Calculated properties

tetragonal MgNb2Ni3 [P4/mmm], +0.8% (001) biaxial strain by PET-OMAD-S (machine-learned potential) (remark: without LO-TO splitting) → top optical phonon 277 cm-1
orthorhombic VMnIrPt [Pmmm] by r2SCAN (remark: doubtful; without LO-TO splitting) → top optical phonon 243 cm-1
trigonal Cs2LaAgI6 [P-3m1] by r2SCAN+D4 (remark: without LO-TO splitting) → top optical phonon 150 cm-1
orthorhombic Ir3Zn [Cmmm] by rVV10 (remark: without LO-TO splitting) → top optical phonon 199 cm-1
tetragonal LiY2AuO2Te2 [P-4m2], +2.4% [100] uniaxial strain by HSE06 (remark: without LO-TO splitting) → top optical phonon 470 cm-1
tetragonal KRbRuO2Cl4 [I-4m2] by r2SCAN (remark: without LO-TO splitting) → top optical phonon 911 cm-1
tetragonal ZrCo2Sb2 [I4/mmm] by PBEsol (remark: without LO-TO splitting) → top optical phonon 289 cm-1
YOI [Pmmn] by HSE06+D3 (remark: without LO-TO splitting) → top optical phonon 509 cm-1
orthorhombic CdPb3S2Se2 [Pmm2] by r2SCAN (remark: without LO-TO splitting) → top optical phonon 200 cm-1
chalcopyrite ZnGeAs2, +1.2% (110) biaxial strain by PBEsol (remark: without LO-TO splitting) → top optical phonon 264 cm-1; vs experimental value: unstrained ZnGeAs2 (I-42d): highest zone-centre phonon = 276 cm⁻¹ (room-temperature micro-Raman)
RbKPdBr4 [Pmmm], at 6 GPa by r2SCAN (remark: without LO-TO splitting) → top optical phonon 264 cm-1
Nb3AlC [Pm-3m] by PBEsol (remark: without LO-TO splitting) → top optical phonon 692 cm-1